{"compound": "tetragonal PtS (platinum monosulfide)", "space_group": "P4₂/m", "system": "-1.5% uniaxial strain parallel to [110]", "method": "r2SCAN+rVV10", "volume [Å³ per atom]": 16.9, "measured": "unstrained PtS (P42/mmc): volume 18.36 Å³/atom (diffraction)"}
{"compound": "monoclinic NiAl₂", "space_group": "P2₁/m", "method": "rVV10", "volume [Å³ per atom]": 13.7}
{"compound": "rhombohedral In₄Al₃As₂Sb₅", "space_group": "R3m", "method": "r2SCAN0+SOC", "volume [Å³ per atom]": 30.1}
{"compound": "hexagonal MnSi₂ (manganese disilicide)", "space_group": "P6₂22", "method": "r2SCAN+rVV10", "volume [Å³ per atom]": 11.4}
{"compound": "rhombohedral MgCdO₂", "space_group": "R3̄m", "method": "PBEsol+D3(BJ)", "volume [Å³ per atom]": 10.9}
{"compound": "Rb3NaLiI5", "space_group": "Imm2", "method": "r2SCAN+D3(BJ)-ATM", "volume [Å³ per atom]": 39.3}
{"compound": "tetragonal MnPtCu₂", "space_group": "I4/mmm", "system": "+3% uniaxial strain parallel to [110]", "method": "r²SCAN", "volume [Å³ per atom]": 13.4}
{"compound": "orthorhombic Ti₂GeSi₂", "space_group": "Immm", "method": "HSE", "volume [Å³ per atom]": 15.2}